Simulation summary

1. BaZn(CO3)2 [R3, rhombohedral]: r2SCAN+rVV10 magnetization M 0.0 μB per atom
2. Li2AgAsS4(001) surface [I-42m, tetragonal]: DFT-r2SCAN surface formation energy 0.4 J/m2
3. Ni2SnP [Pnma, orthorhombic]: DFT-r2SCAN atomic volume 14 Å3/atom
4. Cd2SnSe4 [I-4]: r2SCAN+rVV10 atomic volume 28 Å3/atom
5. Ba3RuO6 [P21/c], (001) surface: DFT-r2SCAN surface formation energy 0.6 J/m2
6. Nb3Al3C [Fd-3m]: DFT-r2SCAN atomic volume 15 Å3/atom
7. CH4 [I-43m, cubic]: r2SCAN+D4 E_form -0.3 eV/atom
8. B2 TiOs(221) surface: DFT-r2SCAN surface formation energy 3.5 J/m2
9. Ba3PdIn2(102) surface [Pnma, orthorhombic]: DFT-r2SCAN work function Φ 2.5 eV
10. Zr3TaGa2N2(10-11) surface [P3m1, trigonal]: DFT-r2SCAN surface formation energy 1.6 J/m2
11. Sr2ZnTeO6 [C2/m, monoclinic]: G0W0 with spin-orbit coupling theoretical VBM–CBM gap 4.1 eV [measured: band gap 4.14 eV (powder, 298 K, diffuse reflectance)]
12. LiYAsH(001) surface [P4/nmm, tetragonal]: r2SCAN+rVV10 surface formation energy 0.6 J/m2
13. (SOF3)(AsF6) [Pnma]: r2SCAN+rVV10 atomic volume 13 Å3/atom [measured: volume 14.15 Å³/atom (diffraction)]
14. ZrGeTe4 [Cmc21, orthorhombic]: r2SCAN+D4 E_form -0.6 eV/atom
15. hafnon (HfSiO4), (100) surface: DFT-r2SCAN valence band maximum below the vacuum level 7.8 eV
16. K2NiH5(101) surface [P4/mmm, tetragonal]: DFT-r2SCAN surface formation energy 0.2 J/m2